* γ''-NbNi₃: RPA@PBEsol (remark: doubtful: it includes the strain energy of another functional's geometry) energy of formation -0.28 eV/atom; vs measured: NbNi3 (Pmmn): formation enthalpy -130 kJ/mol (give or take 0.049, by calorimetry)
* C₁₀H₁₀Br₆IN₂P in C2/m, #12, at 2 GPa: HSE06+D3 volume 14.5 Å³/atom
* L12 PtCu₃, -2% biaxial strain in the (110) plane: PET-MAD-S 1.6 (machine-learned potential) energy relative to the unstrained cell 10.03 meV/atom, mean in-plane stress, positive in tension -6.543 GPa
* Mg2PdH4 in I4/mmm: PET-MAD-S 1.6 (machine-learned potential) bulk modulus 72 GPa
* AlSiO₃ in P3̄1m, #162, +1% uniaxial strain along [1-100]: TASK (remark: doubtful) mean electron mass 1.29 m_e
* ZnAl₄As₄S in R3m, #160, -3.6% biaxial strain in the (0001) plane: r2SCAN volume 21.1 Å³/atom
* CaYPd₂Sn₂ intermetallic in P3̄m1, #164: HSE06 volume 22.9 Å³/atom
* TaSn2Pt2Se10 in P-3m1, +1.6% uniaxial strain along [1-100]: r2SCAN+D3(BJ) volume 23.6 Å³/atom
* uranium iron silicide (UFe₂Si₂) in I4/mmm, #139: LDA volume 13.6 Å³/atom
* niobium oxide (Nb₂O₅) in C2/m, #12, +1.5% shear strain between [001] and [010]: HSE06+BSE binding energy of the lowest direct exciton 0.665 eV, energy of the lowest bright exciton 3.597 eV, refractive index at 589 nm with excitons 2.208; vs measured: unstrained Nb2O5 (B, C2/c): refractive index 2.64 (at 632.8 nm)
* nickel tin antimonide (Ni₄SnSb) in P4mm, #99, +4.5% shear strain between [001] and [110]: r2SCAN mean distance to the nearest neighbour 2.517 Å, shortest distance from Ni to its first shell of neighbours 2.491 Å, longest distance from Ni to its first shell of neighbours 2.661 Å
* Tl2PdF3Br in Amm2, +6.75% shear strain between [001] and [100]: vdW-DF-cx mean electron mass 0.93 m_e
* manganese iridium germanide (Mn₂Ir₃Ge) in P3̄m1, #164, at 6 GPa: r2SCAN elastic Debye temperature 374.0 K
* ordered Hf₂Fe₂CuRhAl₀.₅In₁.₅ in Fmm2, #42, +0.5% biaxial strain in the (001) plane: r2SCAN (remark: doubtful) volume 15.9 Å³/atom
* AgAlSnSe4 in I-4: HSE06 energy of formation -0.61 eV/atom
* YNi₄InAl₂ intermetallic in R3̄m, #166: r2SCAN energy of formation -0.39 eV/atom